First-principles data

Experimentally, Br2 Hg3 Se2 (C2/m) has a = 17.529, b = 9.408, c = 9.775 Å (on the paper's own axes). Within PBE0, Br2 Hg3 Se2 (C2/m, monoclinic) is found to have an a of 18.089 Å, a b-axis length of 9.794 Å, a c-axis length of 9.967 Å and an angle β between lattice vectors a and c of 90.80 degrees.
Within PBE0, pyrite-type OsTe2 is found to have a formation enthalpy of -0.28 eV per atom.
CuAs2O4 (P42/mbc) was studied in BLYP (remark: it relaxed far from the starting structure; the highest polar mode's), where its ωTO(Γ) equals 695 1/cm.
Experimentally, Sb2S3 (Pnma) has a band gap of 1.72 eV (orthorhombic, 298 K, direct). stibnite Sb2S3 (Pnma) (on the r2SCAN+rVV10 structure) was studied in HSE06 with spin-orbit coupling, where its computed bandgap energy equals 1.76 eV.
kyawthuite (BiSbO4) (C2/c, monoclinic) was studied in r2SCAN+rVV10, where its atomization energy per atom equals 4.38 eV per atom.
Measurements on C1 V2 (Pbcn) find a volume of 10.99 Å³/atom (diffraction). Within DFT (PBEsol), C1 V2 (Pbcn, orthorhombic) is found to have a cell volume per atom of 10.6 A^3/atom.
Experimentally, ScRh (Pm-3m) has a = 3.206 Å (CsCl type). Within RPBE, CsCl-type ScRh is found to have an a of 3.257 Å.
Within r2SCANh, La4Ni3O10 (Cmce) is found to have a formation enthalpy of -2.77 eV per atom.
Experimentally, Cr3Ga (Pm-3n) has a formation enthalpy of -47.2 kJ/mol (powder, 298 K, direct synthesis calorimetry). A15 Cr3Ga (Pm-3n) was studied in DFT (LDA), where its formation enthalpy equals -0.09 eV per atom.
In the lab, KMgF3 (Pm-3m) shows a highest zone-centre phonon of 456.7 cm⁻¹ (single crystal, infrared reflectivity at room temperature). Within revPBE+D3, perovskite KMgF3 (Pm-3m) (remark: without LO-TO splitting) is found to have a top zone-centre optical mode of 437 1/cm.
Experimentally, Al2O3 (R-3c) has a bulk modulus of 254 GPa. Within HSE06+D3, α-Al2O3 is found to have a K0 of 268 GPa.
Within PBE0, In1 O4 V1 (Cmcm, orthorhombic) (on the r2SCAN structure) is found to have a computed bandgap energy of 5.47 eV.
As measured, SbSI (Pnma) has a = 8.533, b = 4.104, c = 10.142 Å (powder, 300 K, synchrotron XRD, on the paper's own axes). Within vdW-DF3-opt2, paraelectric SbSI is found to have an a of 8.512 Å, a b-axis length of 4.083 Å and a c-axis length of 10.179 Å.
As measured, C1 Cs1 N1 S1 (Pnma) has a bulk modulus of 13.2 GPa (adiabatic). Within vdW-DF3-opt2, C1 Cs1 N1 S1 (Pnma, orthorhombic) is found to have a K0 of 16 GPa.
Within BEEF-vdW, Fe3Al2Si3O12 (Ia-3d) is found to have a computed bandgap energy of 0.25 eV.
When ScAg (Pm-3m) is measured, a = 3.412 Å (experimental lattice constant quoted from earlier work). Within SCAN, B2 ScAg (Pm-3m) is found to have an a of 3.393 Å.